## Li3PSe4 (lithium tetraselenophosphate) in #121
SevenNet-0+D3(BJ) (machine-learned potential) results
energy of formation: -0.76 eV per atom

## wurtzite indium monophosphide, (10-10) slab, film thickness 7.2 Å
hybrid DFT (HSE06) results
electron affinity: 3.64 eV
expt.: InP (F-43m): electron affinity 4.4 eV (300 K)

## hexagonal diamond (carbon), (10-10) slab, slab thickness 10.8 Å, H-passivated
r2SCAN+D4 results
remark: doubtful: it includes the strain energy of another functional's geometry
surface energy relative to the bulk and H2 molecules: -0.506 J/m²

## Ge5Si3 in #215, bismuth substituting for germanium (BiGe) (next to 4 Ge), substitution level 1/20
DFT-PBE results
substitution energy: 1.36 eV

## fcc copper, (110) slab, film thickness 11.3 Å
DFT-PBEsol results
density of states within about 0.2 eV of the Fermi level: 0.288 states/eV per atom

## Pb4SeSnTe4 in #160
PET-OMAD-S (machine-learned potential) results
energy of formation: -0.38 eV per atom

## CTiZr in #160, (11-20) slab, film thickness 8.0 Å
PET-OMAD-S (machine-learned potential) results
surface energy: 2.45 J/m²

## TiN (titanium(III) nitride) in #194, neutral vacancy on the nitrogen sublattice (VN), supercell of 48 atoms
DFT-PBEsol results
density of states within about 0.4 eV of the Fermi level: 0.383 states/eV per atom

## AlIn2O6Sc in #146, titanium substituting for scandium (TiSc), substitution level 1/4
SevenNet-l3i5 (machine-learned potential) results
substitution energy: 1.34 eV

## stishovite (silicon(IV) oxide) in #136, (110) slab, film thickness 11.9 Å
PBE+D3 results
electron affinity: 4.21 eV
expt.: SiO2 (phase not stated): electron affinity 0.9 eV

## O8SiSn3 in #65, chlorine substituting for oxygen (ClO) (next to 1 Si and 2 Sn), substitution level 1/16
DFT (r2SCAN) results
remark: doubtful: it includes the strain energy of another functional's geometry
substitution energy: 4.70 eV

## AlCeSi in #109, (110) slab, film thickness 4.4 Å
DFT-PBEsol results
net moment: 0.26 μB per atom

## NbSe2 (niobium(IV) selenide) in #194, 2D sheet, 2L
r2SCAN+rVV10 results
density of states within about 0.2 eV of the Fermi level: 0.874 states/eV per atom

## SbPO4 (antimony orthophosphate) in #11, 2D sheet, 1-layer-thick film
PBE+D4 results
electron affinity: 2.63 eV

## As2Se3 (diarsenic triselenide) in #14
MACE-MPA-0+D3(BJ) (machine-learned potential) results
volume: 25.6 Å³ per atom
expt.: volume 25.93 Å³/atom (diffraction)

## AlAsO4 (aluminum orthoarsenate) in #152
DFT (r2SCAN) results
remark: doubtful: it includes the strain energy of another functional's geometry
energy of formation: -2.20 eV per atom
expt.: formation enthalpy -1431.1 kJ/mol (298.15 K)

## Be3CdS3Se in #160, (11-20) slab, film thickness 7.2 Å
PET-OMat-S (machine-learned potential) results
surface energy: 0.14 J/m²

## In2AlN3 in Cmc21, neutral Al interstitial, 36-atom cell, from the pure elements
DFT-PBEsol results
defect formation energy: 4.39 eV

## Al2AsP in #160, (11-20) slab, film thickness 11.8 Å
DFT (LDA) results
remark: doubtful: it includes the strain energy of another functional's geometry
surface energy: 0.97 J/m²

## Al2CaPbSi in #156, (11-20) slab, film thickness 4.3 Å
DFT-PBEsol results
ionization potential: 4.31 eV

## AuGaTl in #74
LAK results
remark: doubtful: it includes the strain energy of another functional's geometry
energy of formation: 0.05 eV per atom

## Nb5Sb4 in #87, neutral oxygen interstitial (O_i), 27-atom cell, chemical potentials of the pure elements
SevenNet-0 (machine-learned potential) results
defect formation energy: -3.49 eV

## Nb2Ta in #69, (001) slab, film thickness 21.1 Å
DFT-PBEsol results
calculated band gap: 0.00 eV

## SrCo2P2 in I4/mmm, (101) surface, 7.1 Å film
DFT (r2SCAN) results
remark: doubtful: it includes the strain energy of another functional's geometry
surface energy: 1.23 J/m²